Calculated properties

tetragonal KMgP in No. 129 by AM05 -> frequency of the lowest Γ-point optical mode (negative values denote imaginary frequencies) 108.5 cm⁻¹
trigonal ScInAlN3 in No. 156 by GGA-PBEsol -> theoretical band gap 1.61 eV
monoclinic HfZrCN in No. 6 by PET-OMat-S (machine-learned potential) -> frequency of the lowest Γ-point optical mode (negative values denote imaginary frequencies) 92.05 cm⁻¹
orthorhombic ordered Sn0.5Ge0.5Se in No. 31, +1.6% (010) biaxial strain, out-of-plane dimension fixed by SCAN -> hole effective mass (harmonic mean over directions) 0.256 m_0
monoclinic LiCoF4 in No. 14, -3% [100] uniaxial strain by MACE-MPA-0 (machine-learned potential) (remark: not the ground state; without LO-TO splitting) -> ω_max(Γ) 527 cm⁻¹
tetragonal Au2Ag3Cu3 in No. 99 by PET-MAD-S 1.6 (machine-learned potential) -> Voigt–Reuss–Hill shear modulus 38.08 GPa, Young's modulus (Voigt–Reuss–Hill average) 102.4 GPa, second-order elastic constant C11 152.2 GPa, second-order elastic constant C12 91.73 GPa, second-order elastic constant C13 93.42 GPa, second-order elastic constant C33 130.1 GPa
trigonal Pb2HgSTe2 in No. 156 by GGA-PBEsol -> theoretical density 6.595 g/cm3, average nearest-neighbor distance 2.827 Å, a 4.543 Å, cell length c 12.71 Å, ⟨d⟩ from the Pb site to its 4 NNs 3.019 Å
tetragonal Sm3Co4Si16 in No. 139 by GGA-PBE -> a 5.908 Å, cell length c 21.35 Å
trigonal ordered Cd0.5Zn0.5Se in No. 156 by GGA-PBEsol (remark: doubtful) -> average high-frequency dielectric constant 7.674
InGa2AlSe6 in R3, +0.8% biaxial strain in the (0001) plane by GGA-PBEsol -> strain along the (0001) plane normal -0.631 %
hexagonal TaP (tantalum monophosphide) in No. 187 by GGA-PBEsol (remark: without LO-TO splitting) -> ω_max(Γ) 367 cm⁻¹ [expt.: TaP (I41md): highest zone-centre phonon = 411 cm⁻¹ (single crystal, Raman at room temperature)]
monoclinic TaW3Ag in No. 8, under an applied pressure of 5 GPa by GGA-PBEsol -> density of states within about 0.2 eV of the Fermi energy 0.619 states/eV per atom
monoclinic Sc2In2Al3N7 in No. 8 by PW91 (remark: doubtful: it includes the strain energy of another functional's geometry) -> formation energy per atom -1.06 eV/atom
rhombohedral Sn2CGe in No. 160 by GGA-PBE -> cell volume per atom 22.8 Å³/atom
cubic MgO (magnesium monoxide) in No. 225, under an applied pressure of 20 GPa by GGA-PBEsol -> a 4.071 Å, theoretical density 3.968 g/cm3, average nearest-neighbor distance 2.035 Å, smallest first-neighbour distance of magnesium 2.035 Å, maximum first-shell bond length around magnesium 2.035 Å, ΔV/V0 -9.575 % [expt.: MgO (periclase, Fm-3m) at ambient pressure: a = 4.2 Å (fully sintered), density = 3.58 g/cm³ (298 K)]
L10 NiCu, +0.5% [110] uniaxial strain by GGA-PBEsol -> average Fermi velocity 2.822 10⁵ m/s, strain energy 0.090 meV atom⁻¹, σ_uniaxial (tensile > 0) 0.530 GPa
trigonal HfNbAlC in No. 164 by MACE-MPA-0 (machine-learned potential) -> cell volume per atom 15.7 Å³/atom
Si6GeC5 in P31m, -3% uniaxial strain along [11-20] by PBE+D3 -> theoretical Eg^dir 1.300 eV
La3Y3TaNbSe14 in P1 by GGA-PBEsol -> theoretical density 6.138 g/cm3, average nearest-neighbor distance 2.670 Å, a 8.083 Å, cell length b 8.128 Å, cell length c 9.203 Å, average distance from the Se site to its first coordination shell 2.771 Å
trigonal Co2Ni2TiGe in No. 156, under an applied pressure of 5 GPa by GGA-PBE -> density of states within about 0.2 eV of the Fermi energy 0.714 states/eV per atom
tetragonal LaYSc2O6 in No. 123 by MS2 -> theoretical Eg^dir 2.869 eV
orthorhombic LuYIn4Ga2 in No. 25 by GGA-PBEsol -> cell volume per atom 21.6 Å³/atom
orthorhombic ordered Mg0.6Cd0.4O in No. 71 by GGA-PBE -> theoretical density 5.565 g/cm3, average nearest-neighbor distance 2.162 Å, a 3.123 Å, cell length b 4.492 Å, cell length c 16.07 Å, ⟨d⟩ from the Cd site to its 6 NNs 2.350 Å
hexagonal La2LuScO6 in No. 187 by GGA-PBEsol -> theoretical Eg^dir 3.343 eV